PBE+D3(BJ) run on ZrTiS₂Se₂ (P3̄m1) finished: formation energy per atom = -1.3 eV atom⁻¹
DFT-PBE run on 8H-ZnS finished: cell parameter a = 3.849 Å, c lattice constant = 25.17 Å, volumetric mass density = 4.008 g/cc, mean nearest-neighbor separation = 2.358 Å [measured: a = 3.82, c = 24.96 Å (8H); ZnS (phase not stated): density = 4.1 g/cm³ (Ag-activated, small amount)]
Stillinger-Weber (force field) run on WTe₂, 2D sheet, +1.6% biaxial strain in its plane finished: frequency of the lowest Γ-point optical mode (negative values denote imaginary frequencies) = 111.3 cm^-1
DFT-PBEsol run on ordered CoGe₀.₂₅Si₀.₇₅ (R3), +3% biaxial strain in the (0001) plane finished: out-of-plane strain normal to (0001) = -2.110 %
optB88-vdW run on MgZnFe₂F₁₀ (C2) (remark: not the ground state) finished: mean atomic volume = 13 Å³/atom
DFT (LDA) run on MgTiO3 (P4mm) finished: volumetric mass density = 3.404 g/cc, mean nearest-neighbor separation = 1.866 Å, cell parameter a = 3.667 Å, c lattice constant = 4.359 Å, mean distance between the titanium site and the 5 closest atoms = 1.882 Å [measured: MgTiO3 (hexagonal, R-3): density = 3.85 g/cm³ (298 K)]
DFT-r2SCAN run on HfV₂Nb₂N₅ (R3m) finished: mean atomic volume = 10 Å³/atom
SevenNet-l3i5 (machine-learned potential) run on HfNb2N3 (P-3m1) finished: mean atomic volume = 11 Å³/atom
PBE+D3(BJ) run on wurtzite GaP (P6₃mc) finished: theoretical min. direct gap = 1.363 eV [measured: GaP (P63mc): band gap = 2.19 eV (nanostructure, film, 10 K, photoluminescence excitation)]
LAK run on Ca₃AsSb (Pmm2), +2% biaxial strain in the (001) plane, other dimensions held (remark: doubtful) finished: hole eff. mass (directional harmonic avg.) = 1.774 m_e
DFT-PBEsol run on ordered Hf₀.₇₅Ti₀.₂₅S₂, 2D sheet, -2% biaxial strain in its plane finished: conduction band minimum below the vacuum level = 5.6 eV
DFT-PBE run on HgLaTe₂ (R3̄m), on the lattice of KLaTe2 finished: mean density of states in a window of roughly ±0.2 eV centred on E_F = 0.647 states/eV per atom, mean carrier speed at the Fermi energy = 3.431 10⁵ m/s
r2SCAN+rVV10 run on WNbSe₂Te₂ (P3m1) (remark: doubtful: it includes the strain energy of another functional's geometry) finished: formation energy per atom = -0.5 eV atom⁻¹
SCAN run on InGaTe2, sheet finished: theoretical min. direct gap = 1.569 eV
r2SCAN+rVV10+SOC run on In₅Sn (R32) (remark: doubtful: the k-mesh, or the interpolation on it, may be too coarse) finished: mean density of states in a window of roughly ±0.2 eV centred on E_F = 0.476 states/eV per atom
DFT-PBE run on Mg2SnSiN4 (I-4), -0.75% biaxial strain in the (100) plane finished: theoretical min. direct gap = 2.341 eV
DFT-PBE run on mullite-type Bi₂Al₄O₉, +2% biaxial strain in the (001) plane finished: mean atomic volume = 13 Å³/atom [measured: unstrained Bi2Al4O9 (Pbam): volume = 11.91 Å³/atom (diffraction)]
DFT-PBEsol run on LiNbO3-type MgSiO₃ finished: hole eff. mass (directional harmonic avg.) = 1.795 m_e, arithmetic mean of the Voigt and Reuss shear moduli = 147.8 GPa, Hill-averaged Young's modulus = 365.4 GPa, C11 = 471.1 GPa, C12 = 157.1 GPa [measured: MgSiO3 (orthorhombic): shear modulus = 75.67 GPa (single crystal, 298 K, Hill average from single-crystal elastic constants, Brillouin scattering); MgSiO3 (phase not stated): Young's modulus = 90 GPa (ceramic)]
mBJ run on LaLuAl₂O₆ (P3̄m1), +2.25% biaxial strain in the (11-20) plane finished: theoretical bandgap energy = 4.4 eV
DFT-PBE run on Y₂Sc₄AlN₇ (R3m) finished: volumetric mass density = 4.773 g/cc, mean nearest-neighbor separation = 2.275 Å, cell parameter a = 3.243 Å, c lattice constant = 55.31 Å, mean distance between the aluminum site and the 6 closest atoms = 2.183 Å
GW (G₀W₀@PBE) run on ScGaAl₂N₄ (P4̄2m) finished: theoretical bandgap energy = 4.2 eV
SevenNet-l3i5 (machine-learned potential) run on h-ScN (P63/mmc) finished: K_0 = 126 GPa [measured: ScN (Fm-3m): bulk modulus = 221 GPa (powder, synchrotron XRD in a diamond anvil cell to 53.9 GPa)]
DFT-PBE run on clinopyroxene NaTiSi₂O₆, +1.5% uniaxial strain along [100] finished: largest atomic spin magnetic moment = 0.836 μ_B, energy relative to the unstrained structure = 1.064 meV/atom, uniaxial tensile stress (negative in compression) = 2.244 GPa
DFT-PBE run on MoTe₂, 2D sheet, +2.4% uniaxial strain along a shortest lattice vector finished: energy relative to the unstrained structure = 5.025 meV/atom, in-plane uniaxial stress (+ tensile, − compressive) = 1.670 N/m
MACE-MPA-0 (machine-learned potential) run on Co2PdFe (P21/m), -0.75% biaxial strain in the (001) plane finished: energy relative to the unstrained structure = 0.230 meV/atom, mean in-plane normal stress in the tension-positive convention = -0.417 GPa
DFT (LDA) run on SnNCl (P3m1), -2% uniaxial strain along [1-100] finished: theoretical bandgap energy = 0.7 eV
PBE0@PBE run on Ga2AlAs3 (P3m1), -2.25% biaxial strain in the (0001) plane, other dimensions held finished: theoretical bandgap energy = 2.4 eV
DFT-PBE run on Nb3TaCo12 (P4/mmm) finished: mean atomic volume = 12 Å³/atom
PBEsol+D3 run on SnGe₂SiO₈ (C2/m), +0.5% biaxial strain in the (001) plane finished: hole eff. mass (directional harmonic avg.) = 1.365 m_e
DFT-PBEsol run on AlTaO4 (Pbcn), -1% uniaxial strain along [010] (remark: doubtful) finished: electron effective mass = 1.11 m_e
DFT-r2SCAN run on cubic perovskite SrNbO₃, +0.5% biaxial strain in the (001) plane finished: mean atomic volume = 13 Å³/atom [measured: unstrained SrNbO3 (Pnma): volume = 13.07 Å³/atom (diffraction)]
WC run on InGaAlAs₃ (P3m1) (remark: doubtful: the gap is so narrow that the bands may be crossed or inverted) finished: theoretical bandgap energy = 0.1 eV